First-principles data

We ran r2SCAN+D3(BJ) on a two-dimensional structure of 1T-TiTe$_{2}$ (thickness of 2 layers) and found that its mean distance to the closest neighbouring atom is 2.764 Å, its vertical height h between the lowest and highest atoms is 10.10 Å and its average spacing between neighboring layers is 6.671 Å.
We ran PBEsol on BeZnTe2 in Cm and found that its S-wave velocity of the polycrystalline material is 2.375 km s⁻¹ and its Θ$_{D}$ (elastic) is 269.6 K.
We ran HISS on the (010) face of S4 Sn1 Ti1 in #14 (slab thickness = 9.2 Å) and found that its CBM depth below vacuum is 4.86 eV.
We ran PBEsol on the (110) face of Fe4 Mo1 in #87 (slab thickness = 13.5 Å) and found that its work function φ is 4.18 eV.
We ran HSE06 on a neutral O vacancy (site 1 of 4) in monazite-type CaSO4 in P21/c (24-atom cell) and found that its average outward relaxation of the first-neighbor shell around the defect is -0.198 Å and its max. displacement of host atoms is 0.241 Å.
When Ga4 S1 Se3 in #26 is calculated with r2SCAN-L (remark: doubtful: it includes the strain energy of another functional's geometry), the E$_{f}$ is -0.68 eV atom⁻¹.
We ran BLYP on Bi1 S1 Te1 in #12 (remark: doubtful: it includes the strain energy of another functional's geometry) and found that its E$_{f}$ is -0.13 eV atom⁻¹.
When neutral Va$_\text{O}$ in La2 O1 Y2 in #123 (supercell size: 30 atoms, reference: pure elements) is calculated with PBEsol, the defect formation energy is 6.49 eV.
When a two-dimensional structure of Cl1 I2 In1 Pb1 in #63 (thickness of 3 layers) is calculated with PBEsol, the calculated electronic band gap is 2.02 eV.
We ran LDA on S3 Zr2 in #148 and found that its density of states N(E) averaged over approximately E$_{F}$ ± 0.4 eV is 0.465 states/eV per atom.
When Ga3 Hf1 Zn3 in #166 is calculated with HSEsol, the density of states N(E) averaged over approximately E$_{F}$ ± 0.4 eV is 0.228 states/eV per atom, the Voigt–Reuss–Hill shear modulus is 54.28 GPa, the Hill-averaged Young's modulus is 135.5 GPa, the c$_{11}$ is 200.1 GPa, the c$_{12}$ is 58.00 GPa and the c$_{13}$ is 34.17 GPa.
When a (010) thin film of Ag1 Au5 Sc6 (~7 Å slab cut parallel to {110} of the cubic parent structure, with Li occupying the outermost Au sites) is calculated with mBEEF, the work function φ is 3.71 eV.
When Zn$_\text{Al}$ (next to 3 As and 1 P) in Al2 As2 B1 P1 in #156 (1 of 8 replaced) is calculated with r2SCAN, the length of lattice vector a is 3.718 Å, the c-axis lattice parameter is 9.486 Å, the average distance from the dopant site to its 4 nearest neighbors is 2.367 Å and the relative change in volume per atom is -1.120 %.
We ran r2SCAN+D3(BJ) on Ga$_\text{Si}$ (site 1 of 2) in C1 Ge3 Si2 in #156 (1 of 18 replaced) and found that its density of states N(E) averaged over approximately E$_{F}$ ± 0.4 eV is 0.069 states/eV per atom.
We ran PBE0 on Cl$_\text{O}$ (site 5 of 7) in O14 P4 Sr1 V2 in #2 (1 of 28 replaced) (remark: doubtful) and found that its calculated widest DOS gap near the Fermi level E$_{F}$ is 2.179 eV.
We ran r2SCAN+D3(BJ) on neutral Va$_\text{Hf}$ (9-fold site) in Hf2 Mo1 Si2 Ta1 in #31 (24-atom simulation cell) and found that its density of states N(E) averaged over approximately E$_{F}$ ± 0.4 eV is 0.438 states/eV per atom.
When Zr5C4N in Immm is calculated with PBEsol, the cell volume per atom is 12.6 Å3/atom.
When Lu2 O5 Zr1 in #63 is calculated with r2SCAN+D3(BJ), the reciprocal of the direction-averaged inverse hole effective mass is 1.688 m0.
When Al1 As4 Ga1 Mg1 Sn1 in #82 is calculated with B1WC, the cell volume per atom is 24.6 Å3/atom.
We ran r2SCAN on NaLi2BiBr6 in R3 and found that its calculated widest DOS gap near the Fermi level E$_{F}$ is 3.712 eV and its calculated energy of the lowest unoccupied state relative to the highest occupied state is 3.712 eV.
We ran vdW-DF3-opt2 on the (110) face of C2 N1 Nb1 Ti2 in #107 (slab thickness = 13.0 Å) and found that its density of states N(E) averaged over approximately E$_{F}$ ± 0.2 eV is 0.374 states/eV per atom.
We ran r2SCAN on the (11-20) face of Al1 As3 Ga3 P1 in #156 (slab thickness = 5.9 Å) and found that its calculated direct gap E$_{g}$,dir is 1.212 eV.
When a neutral Se vacancy (next to 1 Sb and 2 Ti) in a sheet of TiSbSe4 (36-atom cell) is calculated with HSE06, the work function φ is 5.47 eV.
When the (110) face of Mo1 Ti1 V2 in #216 (slab thickness = 8.6 Å) is calculated with mBEEF (remark: doubtful: it includes the strain energy of another functional's geometry), the E$_{surf}$ is 2.27 J/m^2.
We ran r2SCAN on Se$_\text{I}$ in Br1 H2 I1 Sr2 in #99 (1 of 8 replaced) and found that its total magnetic moment per cell is 1 Bohr magnetons and its maximum site-projected spin moment is 0.634 Bohr magnetons.
We ran vdW-DF on a (100) thin film of Ag1 Hf1 Zn1 (~8 Å thick, indexed on the ordered crystal's axes) and found that its density of states N(E) averaged over approximately E$_{F}$ ± 0.2 eV is 0.834 states/eV per atom.
We ran BEEF-vdW on a two-dimensional structure of S3 Sn2 in #11 (1L) and found that its E$_{vac}$ − E$_{VBM}$ is 6.00 eV. Experiment gives S3 Sn2 (Pnma) an ionisation energy of 4.66 eV (single crystal, XPS valence band edge and secondary electron cutoff).
When neutral Va$_\text{Sn}$ in Ca1 K2 O4 Sn1 in #10 (32-atom simulation cell) is calculated with PBEsol, the total magnetic moment per cell is 4 Bohr magnetons and the maximum site-projected spin moment is 0.612 Bohr magnetons.
When Au$_\text{Ge}$ in As1 Ge1 Sb1 Sr2 in #2 (1 of 6 replaced) is calculated with vdW-DF2, the density of states N(E) averaged over approximately E$_{F}$ ± 0.4 eV is 0.215 states/eV per atom.
When Pt$_\text{Al}$ (next to 6 Al and 8 Ru) in Al3 Ru2 in #139 (1 of 15 replaced) is calculated with HSE06, the substitution energy E$_{sub}$ is 1.70 eV.
We ran HSE06+D3(BJ) on Al1 P1 S2 Se2 in #16 and found that its calculated widest DOS gap near the Fermi level E$_{F}$ is 2.505 eV and its calculated energy of the lowest unoccupied state relative to the highest occupied state is 2.505 eV.
When the (101) surface of Sr6Sb3O2 in I4/mmm (4.9 Å film) is calculated with HSE06, the calculated electronic band gap is 0.00 eV.